Computed values

Task: estimate the r²SCAN result for rhombohedral Ta3Nb4Ir6 in No. 166.
Answer: mass density 16.03 g cm⁻³, average nearest-neighbor distance 2.643 angstrom, lattice parameter along the a axis 5.284 angstrom, unit-cell parameter c 26.58 angstrom and average Ir-site bond length (12 nearest neighbors) 2.802 angstrom

Q: What does HSE06 give for rhombohedral Lu6MoO12 in No. 148?
A: The mass density is 9.116 g cm⁻³, the average nearest-neighbor distance is 2.061 angstrom, the lattice parameter along the a axis is 9.606 angstrom, the unit-cell parameter c is 9.148 angstrom and the average Lu-site bond length (6 nearest neighbors) is 2.246 angstrom.
Measurements on it find a = 9.594, c = 9.127 Å (powder X-ray diffraction).